Simulation summary

* ZrSi5N8 in I-4, no. 82: GFN1-xTB (tight binding) (remark: without LO-TO splitting) highest phonon wavenumber at q = 0 (without LO–TO splitting) 839 cm^-1
* ordered Sc0.75Al0.25N in P-43m, no. 215, +1.5% uniaxial strain parallel to [110]: DFT (PBEsol) (remark: without LO-TO splitting) highest phonon wavenumber at q = 0 (without LO–TO splitting) 627 cm^-1
* cristobalite-type boron phosphate in I-4, no. 82, under biaxial strain of +1.5% in the (001) plane: MACE-MPA-0+D3(BJ) (machine-learned potential) (remark: without LO-TO splitting) highest phonon wavenumber at q = 0 (without LO–TO splitting) 1086 cm^-1
* GaTh2 in I4/mcm, no. 140: PET-MAD-S 1.6 (machine-learned potential) (remark: without LO-TO splitting) highest phonon wavenumber at q = 0 (without LO–TO splitting) 155 cm^-1
* In8CuAu in C222, no. 21: PET-OMat-S (machine-learned potential) (remark: without LO-TO splitting) highest phonon wavenumber at q = 0 (without LO–TO splitting) 144 cm^-1
* W2Ta in Fmmm, no. 69, under biaxial strain of +1.5% in the (001) plane: EAM (force field) (remark: without LO-TO splitting) highest phonon wavenumber at q = 0 (without LO–TO splitting) 200 cm^-1
* SnHf3O8 in P-43m, no. 215: DFT (PBE) (remark: without LO-TO splitting) highest phonon wavenumber at q = 0 (without LO–TO splitting) 695 cm^-1
* rutile germanium dioxide, -1.2% uniaxial strain parallel to [001]: DFT (PBEsol) (remark: without LO-TO splitting) highest phonon wavenumber at q = 0 (without LO–TO splitting) 820 cm^-1; vs experimental value: unstrained GeO2 (rutile, P42/mnm): highest zone-centre phonon = 870 cm⁻¹ (single crystal, nonpolarized backscattering Raman)
* PbSi5C5Sn in P3m1, no. 156: SevenNet-l3i5 (machine-learned potential) (remark: without LO-TO splitting) highest phonon wavenumber at q = 0 (without LO–TO splitting) 793 cm^-1
* ordered WSe1.25Te0.75 in Cm, no. 8: PET-MAD-S 1.6+D3(BJ) (machine-learned potential) (remark: without LO-TO splitting) highest phonon wavenumber at q = 0 (without LO–TO splitting) 306 cm^-1
* B1 titanium carbide: r2SCAN meta-GGA (remark: without LO-TO splitting) highest phonon wavenumber at q = 0 (without LO–TO splitting) 516 cm^-1
* cubic gallium antimonide: revPBE+D3(BJ) (remark: without LO-TO splitting) highest phonon wavenumber at q = 0 (without LO–TO splitting) 230 cm^-1; vs experimental value: highest zone-centre phonon = 226 cm⁻¹ (by Raman scattering, on a bulk sample)
* ordered Sc0.6In0.4N in I4/mmm, no. 139, under biaxial strain of -3% in the (001) plane: DFT (PBEsol) (remark: without LO-TO splitting) highest phonon wavenumber at q = 0 (without LO–TO splitting) 587 cm^-1
* GeSSe, atomically thin sheet, +2.4% in-plane uniaxial strain perpendicular to the shortest lattice vector: DFT-LDA (remark: without LO-TO splitting) highest phonon wavenumber at q = 0 (without LO–TO splitting) 368 cm^-1
* MnFeNi6 in P4/mmm: MACE-MPA-0 (machine-learned potential) (remark: without LO-TO splitting) highest phonon wavenumber at q = 0 (without LO–TO splitting) 275 cm^-1
* EuGe2-type CaSi2 in P-3m1, -1.5% biaxial strain in the (11-20) plane: DFT (PBEsol) (remark: without LO-TO splitting) highest phonon wavenumber at q = 0 (without LO–TO splitting) 450 cm^-1; vs experimental value: unstrained CaSi2 (layered Zintl phase, R-3m): highest zone-centre phonon = 415 cm⁻¹ (powder, Raman spectroscopy)
* NbVNaKO6 in Pmmm, no. 47, at the lattice parameters of KNaTaNbO6: SevenNet-l3i5 (machine-learned potential) (remark: without LO-TO splitting) highest phonon wavenumber at q = 0 (without LO–TO splitting) 698 cm^-1
* VZrC2 in P4/mmm, no. 123: DFT (PBEsol) (remark: without LO-TO splitting) highest phonon wavenumber at q = 0 (without LO–TO splitting) 738 cm^-1
* hexagonal titanium diboride: DFT (PBEsol) (remark: without LO-TO splitting) highest phonon wavenumber at q = 0 (without LO–TO splitting) 902 cm^-1
* TaHfCSi in R3m, no. 160: SevenNet-l3i5 (machine-learned potential) (remark: without LO-TO splitting) highest phonon wavenumber at q = 0 (without LO–TO splitting) 549 cm^-1
* Ti2Si3C5 in P3m1, no. 156: DFT (PBEsol) (remark: without LO-TO splitting) highest phonon wavenumber at q = 0 (without LO–TO splitting) 850 cm^-1
* RbScHf2O6 in Amm2: MACE-MPA-0+D3(BJ) (machine-learned potential) (remark: without LO-TO splitting) highest phonon wavenumber at q = 0 (without LO–TO splitting) 800 cm^-1
* Lu2MgO4 in I4/mmm, no. 139: DFT-LDA (remark: without LO-TO splitting) highest phonon wavenumber at q = 0 (without LO–TO splitting) 960 cm^-1
* Ga6AsSb5 in Cm, no. 8: MACE-MPA-0 (machine-learned potential) (remark: without LO-TO splitting) highest phonon wavenumber at q = 0 (without LO–TO splitting) 221 cm^-1